We ran vdW-DF-cx on NiCs2F6 (Fm-3m, no. 225) and found that its volume is 19.2 Å³/atom.
We ran LDA on B1 MgO and found that its volume is 9.0 Å³/atom. When it is measured, the volume is 9.35 Å³/atom (300 K, diffraction).
We ran PBE+U on Mn2Na14O9 (P-3, no. 147) and found that its volume is 14.8 Å³/atom. Measurements on it find a volume of 14.41 Å³/atom (diffraction).
We ran r2SCAN on WTi (Cmmm, no. 65) and found that its volume is 16.0 Å³/atom.
We ran Vashishta (force field) on high quartz (SiO2) (external pressure of 2.5 GPa) and found that its volume is 12.7 Å³/atom. In experiments on SiO2 (P6222) at ambient pressure, the volume is 13.23 Å³/atom (diffraction).
When SnSi2O6 (C2/c, no. 15) is calculated with r2SCAN, the volume is 12.2 Å³/atom.
We ran PBE+D3(BJ) on ZnSnO2 (P4mm, no. 99) (external pressure of 0.5 GPa) and found that its volume is 16.3 Å³/atom.
When NbFePb2O6 (P4/mmm, no. 123) (+1.5% isotropic strain within the (100) plane) is calculated with PET-OMat-S (machine-learned potential), the volume is 13.6 Å³/atom.
When CuNiCo3 (R3m, no. 160) (-0.8% axial strain in the [0001] direction) is calculated with SevenNet-0 (machine-learned potential), the volume is 11.1 Å³/atom.
When ZrNbAu2 (Amm2) is calculated with PET-OMat-S (machine-learned potential), the volume is 18.8 Å³/atom.
When TaNb2CN2 (Imm2) (+1% biaxial strain in the (010) plane) is calculated with PBE, the volume is 11.2 Å³/atom.
We ran PBE on Ge2BiSb3Te8 (Cm) (at 4.5 GPa) and found that its volume is 28.3 Å³/atom.
We ran PBEsol on W3Ta3N4 (P4mm, no. 99) (-1% axial strain in the [110] direction) and found that its volume is 11.4 Å³/atom.
We ran vdW-DF-cx on B2 AlCo (Pm-3m, no. 221) and found that its volume is 11.3 Å³/atom.
We ran PBE on In2Ni7K4 (R-3m, no. 166) and found that its volume is 23.2 Å³/atom.
When Al3P2As (P3m1) (-1% uniaxial strain along [0001]) is calculated with PBEsol, the volume is 21.1 Å³/atom.
When Sn2CSiO8 (C2) is calculated with MACE-MPA-0+D3(BJ) (machine-learned potential) (remark: doubtful: it relaxed to a cell whose proportions differ from the given one's by over 8%), the volume is 12.8 Å³/atom.
When SnZr3Ba4O12 (P4/mmm, no. 123) (+2% isotropic strain within the (001) plane) is calculated with r2SCAN, the volume is 15.1 Å³/atom.
We ran WC on tetragonal WSi2 (I4/mmm, no. 139) and found that its volume is 13.5 Å³/atom. In the lab, it shows a volume of 13.48 Å³/atom (diffraction).
We ran PBEsol on SnZr3O8 (C2/m, no. 12) and found that its volume is 12.6 Å³/atom.
When Al2Ga2SiO8 (Cm, no. 8) (+1.5% isotropic strain within the (001) plane) is calculated with r2SCAN, the volume is 10.2 Å³/atom.
When AlB3N4 (Pmm2, no. 25) (external pressure of 1.5 GPa) is calculated with LDA, the volume is 9.3 Å³/atom.
We ran PET-OMat-S (machine-learned potential) on Mo5W3N8 (C2/m, no. 12) (-1% axial strain in the [001] direction) and found that its volume is 10.1 Å³/atom.
When BiInAu4 (R3, no. 146) (-1.5% axial strain in the [0001] direction) is calculated with PET-MAD-S 1.6 (machine-learned potential), the volume is 20.9 Å³/atom.
When Ga4PAs2Sb (Pmm2, no. 25) is calculated with LDA, the volume is 22.8 Å³/atom.
We ran LDA on AlBe (P-6m2, no. 187) (external pressure of 2 GPa) and found that its volume is 12.1 Å³/atom.
When SnGaCuAg5 (Pmm2, no. 25) (external pressure of 2.5 GPa) is calculated with PBE, the volume is 17.2 Å³/atom.
We ran PBEsol on Hf3Si3N8 (R3) and found that its volume is 11.5 Å³/atom.
We ran PET-MAD-S 1.6 (machine-learned potential) on AlIn3Pt2 (Cmmm, no. 65) and found that its volume is 20.8 Å³/atom.
We ran PET-OMat-S+D3(BJ) (machine-learned potential) on WSTe (R3m, no. 160) and found that its volume is 20.6 Å³/atom.
We ran PBE on InTlMg2 (F-43m, no. 216) and found that its volume is 25.7 Å³/atom.
When ErNi9In2 (P4/mbm) is calculated with PBE, the volume is 13.5 Å³/atom.